{"formula": "WCr2PtC", "sg": "P4/mmm", "case": "+1% biaxial strain in the (001) plane", "xc": "rMGGAC", "density of states within about 0.4 eV of the Fermi level [states/eV per atom]": 0.621, "largest spin moment on one atom [μB]": 2.386}
{"formula": "MnAu8Cu2", "sg": "C2/m", "case": "+1.5% biaxial strain in the (100) plane, other dimensions held", "xc": "HSEsol", "density of states within about 0.4 eV of the Fermi level [states/eV per atom]": 0.246, "spin polarisation near the Fermi level [%]": -1.91, "largest spin moment on one atom [μB]": 4.512}
{"formula": "Pb7Nb10", "sg": "P-31m", "xc": "r²SCAN", "density of states within about 0.4 eV of the Fermi level [states/eV per atom]": 0.596, "shear modulus (Hill average) [GPa]": 44.33, "Young's modulus (Hill average) [GPa]": 117.4, "elastic constant C11 [GPa]": 182.8, "elastic constant C12 [GPa]": 100.6, "elastic constant C13 [GPa]": 79.70}
{"formula": "ordered Cu2Al0.5In0.5S3", "sg": "Cm", "case": "uniaxial [001] strain of -1%", "xc": "rev-vdW-DF2", "density of states within about 0.4 eV of the Fermi level [states/eV per atom]": 0.519}
{"formula": "C8H6N2O2Te4", "sg": "P-1", "case": "at 1.5 GPa", "xc": "optB86b-vdW", "density of states within about 0.4 eV of the Fermi level [states/eV per atom]": 0.077}
{"formula": "AuRhTa12Sb2", "sg": "Pmm2", "case": "+0.8% isotropic strain within the (001) plane", "xc": "r2SCAN+SOC", "density of states within about 0.4 eV of the Fermi level [states/eV per atom]": 0.747, "energy relative to the unstrained cell [meV/atom]": 3.171, "mean in-plane stress, positive in tension [GPa]": 3.484}
{"formula": "IrRu3", "sg": "P3m1", "xc": "GGA-PBEsol", "density of states within about 0.4 eV of the Fermi level [states/eV per atom]": 0.806}
{"formula": "PtSnZrSe3Te3", "sg": "Cm", "case": "+1.6% isotropic strain within the (100) plane", "xc": "r2SCAN+rVV10", "density of states within about 0.4 eV of the Fermi level [states/eV per atom]": 0.197}
{"formula": "Cu5AuAg2", "sg": "Imma", "xc": "WC", "density of states within about 0.4 eV of the Fermi level [states/eV per atom]": 0.268}
{"formula": "Bi6OsO12", "sg": "R-3", "case": "at 4 GPa", "xc": "r²SCAN", "density of states within about 0.4 eV of the Fermi level [states/eV per atom]": 0.312}
{"formula": "Pd9Fe7", "sg": "I4/mmm", "case": "-0.5% isotropic strain within the (110) plane", "xc": "r²SCAN", "remark": "not the ground state", "density of states within about 0.4 eV of the Fermi level [states/eV per atom]": 0.943, "spin polarisation near the Fermi level [%]": -17.81, "largest spin moment on one atom [μB]": 3.426, "energy relative to the unstrained cell [meV/atom]": 0.560, "mean in-plane stress, positive in tension [GPa]": -1.243}
{"formula": "Rh2USi2", "sg": "I4/mmm", "case": "+3.6% isotropic strain within the (110) plane", "xc": "GGA-PBEsol", "density of states within about 0.4 eV of the Fermi level [states/eV per atom]": 1.559, "largest spin moment on one atom [μB]": 1.843, "energy relative to the unstrained cell [meV/atom]": 50.99, "mean in-plane stress, positive in tension [GPa]": 12.97, "experimental value": "unstrained Rh2USi2 (I4/mmm): ordered moment = 1.96 μB (powder, for U, 4.2 K, neutron diffraction)"}